Calculated properties

We ran PBE on cuprous chromite delafossite (lattice fixed to that of PdCrO$_2$) and found that its max. atomic spin moment m$_s$ is 2.832 μ_B. Measurements on unstrained CuCrO2 (R-3m) find an ordered moment of 2.8 μB (single crystal, for Cr, 5 K, neutron diffraction).
We ran optB86b-vdW+U on DyTlSeTe (R3m) and found that its max. atomic spin moment m$_s$ is 4.524 μ_B.
We ran PBEsol on Li$_8$CoO$_6$ (P6$_3$cm) (uniaxial [0001] strain of +2%) and found that its max. atomic spin moment m$_s$ is 2.992 μ_B.
We ran PBE+U on H$_4$MnO$_2$BrCl (Cm) and found that its max. atomic spin moment m$_s$ is 4.647 μ_B.